DFT results

When Cl at the O position (Cl_O) (next to 2 Sc) in La3ScO6 (space group Amm2) (sublattice concentration 1/18) is calculated with HSE06, the a-axis lattice constant is 4.023 Å, the b is 9.447 Å, the lattice parameter c is 8.502 Å, the mean dopant–neighbour distance over the 2 closest atoms is 2.391 Å and the relative change in volume per atom is 3.516 %.
We ran PBEsol on As at the Se position (As_Se) in CeSeH (space group P63/mmc) (sublattice concentration 1/8) and found that its a-axis lattice constant is 3.954 Å, its lattice parameter c is 7.709 Å, its mean dopant–neighbour distance over the 12 closest atoms is 2.976 Å and its relative change in volume per atom is -0.637 %.
We ran r²SCAN on Co at the Fe position (Co_Fe) in Ba3MgFe2O9 (space group P-3m1) (sublattice concentration 1/6) and found that its a-axis lattice constant is 5.608 Å, its lattice parameter c is 6.891 Å, its mean dopant–neighbour distance over the 6 closest atoms is 2.053 Å and its relative change in volume per atom is 1.758 %.
As measured, V2O5 (Pmmn) has a = 3.545, b = 11.498, c = 4.345 Å (diffraction, on the paper's own axes). We ran r²SCAN on alpha-divanadium pentoxide and found that its a-axis lattice constant is 3.540 Å and its b is 11.53 Å.
When Mn at the Nb position (Mn_Nb) in A15 Nb3Ir (sublattice concentration 1/24) is calculated with PBEsol, the a-axis lattice constant is 5.094 Å, the mean dopant–neighbour distance over the 14 closest atoms is 2.932 Å and the relative change in volume per atom is -1.090 %.
When Al substituting for Ge in Hf4SnGe (space group P4/mcc) (25% Al) is calculated with r²SCAN, the a-axis lattice constant is 6.764 Å, the lattice parameter c is 5.444 Å, the mean dopant–neighbour distance over the 10 closest atoms is 2.811 Å and the relative change in volume per atom is 0.612 %.
We ran r²SCAN on Au at the Ge position (Au_Ge) in rutile germanium(IV) oxide (space group P42/mnm) (sublattice concentration 1/8) and found that its a-axis lattice constant is 4.501 Å, its lattice parameter c is 2.889 Å, its mean dopant–neighbour distance over the 6 closest atoms is 2.023 Å and its relative change in volume per atom is 4.827 %.
We ran r²SCAN+D3(BJ) on BaBi2F12 (space group P-1) and found that its a-axis lattice constant is 4.994 Å, its b is 5.006 Å and its lattice parameter c is 9.065 Å.
We ran r²SCAN on Na at the Ca position (Na_Ca) in Ca2Pd3AuAl4 (space group P-4m2) (sublattice concentration 1/8) and found that its a-axis lattice constant is 4.382 Å, its lattice parameter c is 10.00 Å, its mean dopant–neighbour distance over the 16 closest atoms is 3.323 Å and its relative change in volume per atom is -0.268 %.
When Fe at the Cu position (Fe_Cu) (site 3 of 6) in AgCu2 (space group Cm) (sublattice concentration 1/24) is calculated with r²SCAN, the a-axis lattice constant is 3.953 Å, the b is 3.952 Å, the lattice parameter c is 15.64 Å, the mean dopant–neighbour distance over the 13 closest atoms is 2.697 Å and the relative change in volume per atom is 0.390 %.
We ran r²SCAN on P at the O position (P_O) (site 1 of 2) in Cu4O3 (space group I41/amd) (sublattice concentration 1/12) and found that its a-axis lattice constant is 5.918 Å, its lattice parameter c is 9.930 Å, its mean dopant–neighbour distance over the 4 closest atoms is 2.110 Å and its relative change in volume per atom is 4.896 %.
Experiment gives NaO (hexagonal, P-62m) a density of 2.6 g/cm³. We ran HSE06 on NaO (space group P63/mmc) and found that its a-axis lattice constant is 3.698 Å, its lattice parameter c is 8.386 Å, its density is 2.608 g/cc, its average distance from each atom to its closest neighbor is 1.954 Å and its min. internuclear distance is 1.515 Å.